DFT results

- orthorhombic Cd₂ZnS₃ in Imm2, No. 44, gap: HSE06, wavelength: 589, thickness: 500: r2SCAN with independent particles and HSE06's gap, where absorption reaches 1 per μm absorption onset (α = 1 μm⁻¹) 2.43 eV
- triclinic Y₇RhZr₈N₁₆ in P1̄, No. 2: r²SCAN atomic volume 13.0 Å³ per atom
- tetragonal La₃Al₂O₇ in I4/mmm, No. 139: r²SCAN atomic volume 12.0 Å³ per atom
- monoclinic Ti₂PtSi₂ in C2/m, No. 12: r²SCAN atomic volume 15.1 Å³ per atom
- hexagonal GdNi₂Zn₃ in P6/mmm, No. 191, (202̄1)-oriented surface: r²SCAN surface energy γ 1.49 J/m²
- monoclinic BaSn₂O₃ in C2/c, No. 15: r²SCAN atomic volume 20.9 Å³ per atom
- orthorhombic Sr₂AgHg in Amm2, No. 38: r2SCAN+rVV10 atomic volume 31.9 Å³ per atom
- cubic LiBa₄Ta₃O₁₂ in Im3̄m, No. 229: r²SCAN bulk modulus 137 GPa
- Li3Rh2Zn4 in P-3m1: r²SCAN volumetric mass density 6.72 g/cm^3, formation energy with respect to competing phases 4 meV atom⁻¹, atomisation energy per atom 2.76 eV/atom, density of states at the Fermi energy 0.31 per eV per atom
- alpha-HgS, interstitial aluminum (Alᵢ): r2SCAN+rVV10, against HSE06's band edges donor ionization energy ΔED from the conduction band edge 0.45 eV, acceptor level above the VBM 1.76 eV, trap depth of the deepest defect level, relative to the nearest band edge 0.87 eV
- PbY2O2 in I4/mmm: r2SCAN+rVV10 ΔHf -2.84 eV/atom
- MgAgAs-type HfNiSn: r²SCAN ΔHf -0.68 eV/atom
- tetragonal KAg₂SbS₄ in I4̄2m, No. 121: HSE calculated Eg^dir 2.27 eV, bandgap calculated with spin–orbit coupling (SOC) 1.41 eV
- V3Si in P42/n, (120) surface: r²SCAN surface energy γ 2.37 J/m²
- monoclinic MgTeO₄ in P2/c, No. 13: r²SCAN atomic volume 10.9 Å³ per atom
- MoAlB MAB phase in Cmcm: r2SCAN+rVV10 atomic volume 11.5 Å³ per atom; vs experiment: volume 11.61 Å³/atom (diffraction)
- tetragonal VNi₂Ir in P4/mmm, No. 123, (221)-oriented surface, spin-restricted: GGA-PBEsol surface energy γ 2.89 J/m²
- tetragonal RbLa₂₀Ag₃S₃₂ in I4̄, No. 82: r2SCANh ΔHf -2.34 eV/atom
- orthorhombic AgCr₇N₁₆ in Amm2, No. 38: r²SCAN rigidity modulus 122 GPa, modulus of elasticity in tension 291 GPa
- cubic Rh₃BiH in Pm3̄m, No. 221, (111)-oriented surface: r²SCAN surface energy γ 1.07 J/m²
- tetragonal CuGa₂AsSe₂ in I4̄m2, No. 119: r²SCAN volumetric mass density 5.45 g/cm^3, formation energy with respect to competing phases 12 meV atom⁻¹, atomisation energy per atom 3.43 eV/atom
- A15 Cr₃Si, (310)-oriented surface: r²SCAN surface energy γ 2.54 J/m²
- pyrochlore Hg₂Ni₂OF₆: HSE calculated Eg^dir 2.14 eV, bandgap calculated with spin–orbit coupling (SOC) 2.09 eV
- Sc7Ru2Te2 in Imm2: r²SCAN ΔHf -0.75 eV/atom
- orthorhombic SrZrF₆ in Cmme, No. 67: the study of doping limits (r2SCAN, against HSE06's band edges) n-type doping limit below the CBM 0.86 eV
- TiMnAs in P-62m, (10-11) surface: r²SCAN energy of carbon adsorption with the regularized-restored SCAN (r²SCAN) functional 1.56 eV
- orthorhombic La₅IrAu₂ in Pbam, No. 55: r2SCAN+rVV10 bulk modulus 50 GPa
- monoclinic Fe₄GeAs₃ in Pm, No. 6: r²SCAN calculated E_gap 0.00 eV
- tetragonal Zr₈C₃N₄ in I4/mmm, No. 139: r²SCAN weighted surface energy γ̄ (Wulff shape) 1.73 J/m², equilibrium morphology flatness 1, elongation of the equilibrium crystal habit 1.02, particle sphericity from the Wulff construction 0.81, E_form (5 nm NP) -1.301 eV/atom
- orthorhombic Zr₂Co₃Ge₄ in Cmce, No. 64: r²SCAN largest site-resolved magnetic moment 0.74 Bohr magnetons, spontaneous magnetization 0.00 T, abs((N_↑ − N_↓)/(N_↑ + N_↓)) at EF 0.00 %, energy change from FM to the most stable non-FM ordering -6 meV per magnetic atom
- alpha-SrMnO₃ in P6₃/mmc, No. 194: r2SCAN+U bulk modulus 140 GPa; vs experiment: bulk modulus 115.6 GPa (4-layer polytype, powder, synchrotron XRD in diamond anvil cell)
- rhombohedral Ca₃Mg₂Ni₁₃ in R3̄m, No. 166: r²SCAN rigidity modulus 60 GPa, modulus of elasticity in tension 154 GPa